Q: What does DFT (PBEsol) give for melilite-type Sr2CdGe2OS6?
A: The c44 is 15.03 GPa, the highest phonon frequency at q = 0 for the cell used in the calculation is 654.9 cm-1, the Voigt-Reuss-Hill Poisson ratio ν_VRH is 0.317, the longitudinal acoustic velocity (polycrystalline average) is 4.280 km/s, the shear sound speed (polycrystalline) is 2.216 km/s and the Debye temperature from elastic constants is 257.6 K.

Q: What does DFT (PBEsol) give for a (100) slab of orthorhombic BiFeO3 (8.3 Å film) (remark: not the ground state)?
A: The calculated energy gap is 0.00 eV.

Task: estimate the DFT (r2SCAN) result for a substitutional Se impurity at the Br site in tetragonal AcOBr (P4/nmm, #129) (12.5% Se).
Answer: net magnetic moment of the simulation cell (spin only) 1 Bohr magnetons and largest local spin magnetic moment μ_spin 0.651 Bohr magnetons

Q: What does DFT (r2SCAN) give for rhombohedral CaTlInPbBr6 (R3, #146)?
A: The CBM effective mass is 1.16 m_e.

Task: estimate the hybrid DFT (HSE06) result for monoclinic SbAs2Se6 (C2/c, #15).
Answer: electronic density of states near the Fermi level (within about 0.4 eV) 0.258 states/eV per atom

Q: What does DFT (r2SCAN) give for a (10-10) slab of hexagonal SnGe (P6_3mc, #186) (7.5 Å film, hydrogen-capped)?
A: The calculated energy gap is 1.04 eV.

Task: estimate the hybrid DFT (HSE06) result for a (100) slab of orthorhombic LuFeO3 (8.3 Å film).
Answer: calculated energy gap 2.38 eV
As measured, LuFeO3 (Pnma) has an optical gap of 2.06 eV (taking the gap as direct, at an unstated temperature, from a Tauc plot of absorbance, on a powder).

Task: estimate the DFT (r2SCAN) result for rhombohedral In5Ga2P7 (R3m, #160).
Answer: unit-cell edge length a 4.084 Å and lattice constant c 70.29 Å

Task: estimate the DFT (r2SCAN) result for 1T-SiTe2 (P-3m1) (remark: doubtful).
Answer: electronic density of states near the Fermi level (within about 0.4 eV) 0.349 states/eV per atom

Q: What does DFT (PBEsol) give for Hf2Nb2CoNiGe4 (Cm)?
A: The cell volume per atom is 15.4 Å3/atom.

Q: What does DFT (r2SCAN) give for orthorhombic Ni7Li3Cu2 (Pmm2, #25)?
A: The average distance from Li to its 12 nearest neighbors is 2.516 Å.

Task: estimate the rSCAN result for a neutral Se antisite on the Te site (next to 1 Cd and 3 Hg) in monoclinic Cd2Hg3Se2Te3 (Cm, #8) (30-atom cell, from the pure elements) (remark: doubtful: it includes the strain energy of another functional's geometry).
Answer: E_f -0.20 eV

Task: estimate the DFT (r2SCAN) result for tetragonal FeRhNi2 (I4/mmm, #139).
Answer: bulk modulus 219 GPa

Q: What does r2SCAN+D3(BJ)-ATM give for a (001) slab of monoclinic Au5Zn2 (C2/c, #15) (11.0 Å film)?
A: The electronic density of states near the Fermi level (within about 0.2 eV) is 0.277 states/eV per atom.

Task: estimate the WC result for a substitutional Hg impurity at the In site in orthorhombic Pd3In (Pmmn, #59) (1 in 8).
Answer: electronic density of states near the Fermi level (within about 0.4 eV) 0.561 states/eV per atom

Task: estimate the r2SCAN+SOC result for orthorhombic Ba5Sr3Ca2Zn2 (Imm2, #44).
Answer: cell volume per atom 48.3 Å3/atom

Task: estimate the r2SCAN+SOC result for a neutral In vacancy (site 2 of 4) in In9SnBi2 (P4/mmm) (24-atom cell).
Answer: electronic density of states near the Fermi level (within about 0.4 eV) 0.486 states/eV per atom

Task: estimate the DFT (r2SCAN) result for a substitutional Sn impurity at the Al site (site 2 of 7) in monoclinic WAl4 (Cm, #8) (1 in 24).
Answer: substitution energy E_sub 0.82 eV

Task: estimate the r2SCAN+D3(BJ) result for Cd substituting for Tl in BaTlAs (P3m1) (1 in 9) (remark: doubtful: it includes the strain energy of another functional's geometry).
Answer: substitution energy E_sub 0.42 eV

Q: What does DFT-LDA give for trigonal Tl6AsPO8 (P3, #143)?
A: The CBM effective mass is 0.45 m_e.

Task: estimate the r2SCAN+rVV10 result for the (100) surface of Sc2V3O8 (C2/m) (14.9 Å film).
Answer: magnetic moment per atom 0.38 μ_B/atom

Task: estimate the DFT (r2SCAN) result for monoclinic CuZnGaS3 (Cm, #8).
Answer: CBM effective mass 0.18 m_e

Task: estimate the r2SCAN+SOC result for orthorhombic SrMg2Pt (Cmcm, #63).
Answer: electronic density of states near the Fermi level (within about 0.2 eV) 0.526 states/eV per atom

Task: estimate the DFT (r2SCAN) result for Sr2Ni4GeSi (P-3m1).
Answer: ΔHf -0.45 eV per atom

Task: estimate the hybrid DFT (HSE06) result for tetragonal BaPtIn3 (P4/nmm, #129) (remark: doubtful).
Answer: electronic density of states near the Fermi level (within about 0.2 eV) 0.470 states/eV per atom

Task: estimate the DFT (r2SCAN) result for a (001) slab of orthorhombic BaMg2Au (Cmcm, #63) (12.6 Å film).
Answer: vacuum work function 3.15 eV

Task: estimate the DFT (r2SCAN) result for a substitutional Lu impurity at the Y site (12-fold site) in hexagonal Y8Te (P-62m, #189) (1 in 24).
Answer: unit-cell edge length a 9.267 Å, lattice constant c 3.863 Å, mean distance between the dopant and its 12 nearest neighbours 3.582 Å and volume change per atom -0.488 %

Task: estimate the DFT (PBEsol) result for a (001) slab of orthorhombic Zr2CuGe4 (Cmcm, #63) (7.5 Å film).
Answer: surface energy 1.67 J m⁻²

Task: estimate the PET-OMat-S (machine-learned potential) result for a neutral C interstitial in Ca3HfPd4 (P4/mmm) (32-atom cell, from the pure elements).
Answer: E_f 0.57 eV

Q: What does DFT (r2SCAN) give for a neutral missing Si atom (site 4 of 8) in monoclinic Zr3Ti4NiSi8 (Pm, #6) (32-atom cell)?
A: The electronic density of states near the Fermi level (within about 0.4 eV) is 0.561 states/eV per atom.

Task: estimate the r2SCAN+SOC result for a (101) slab of tetragonal BaMgAu (P4/nmm, #129) (11.9 Å film).
Answer: vacuum work function 3.36 eV

Q: What does r2SCAN+rVV10 give for a neutral missing Zn atom (site 2 of 3) in triclinic Mg2CdZn3Te6 (P1, #1) (24-atom cell) (remark: doubtful: the moment doesn't fit the electron count, so bands are partly filled on this k-mesh)?
A: The net magnetic moment of the simulation cell (spin only) is 1.631 Bohr magnetons and the largest local spin magnetic moment μ_spin is 0.258 Bohr magnetons.